Computed values

Formula & Space group & Theory & Volume [Å³ per atom] & experiment \\
\hline
Ge (germanium) & - & GFN1-xTB (tight binding) & 24.4 & volume 22.64 Å³/atom (298 K, diffraction) \\
cubic ordered Ba0.5Sr0.5TiO3 & Fm-3m & GGA-PBE & 12.8 & - \\
monoclinic MgSnO3 (magnesium metastannate) & Cm & GGA-PBEsol & 11.1 & - \\
CuAu-ordered InGaSb2 & P-4m2 & MACE-MPA-0+D3(BJ) (machine-learned potential) & 31.6 & - \\
trigonal Ag5In3 & P-3m1 & GGA-PBE & 21.1 & - \\
monoclinic ordered Al0.2In0.6Ga0.2P0.6As0.4 & Pm & GGA-PBEsol & 24.3 & - \\
PdTe2 & Pa-3 & MACE-MPA-0 (machine-learned potential) & 25.1 & PdTe2 (P-3m1): volume 23.90 Å³/atom (113 K, diffraction) \\
MnP-type nickel monosilicide & Pnma & GGA-PBE & 12.2 & volume 12.09 Å³/atom (diffraction) \\
rhombohedral CoMo3Ta3W2 & R3 & EAM (force field) & 16.1 & - \\
monoclinic HfS4V & P2/m & PBE+D3(BJ) & 18.9 & - \\
o-yttrium manganite & - & GGA-PBEsol & 11.0 & YMnO3 (P63cm): volume 12.52 Å³/atom (200 K, diffraction) \\
monoclinic Hg2PbSeTe2 & Cm & r²SCAN & 33.9 & - \\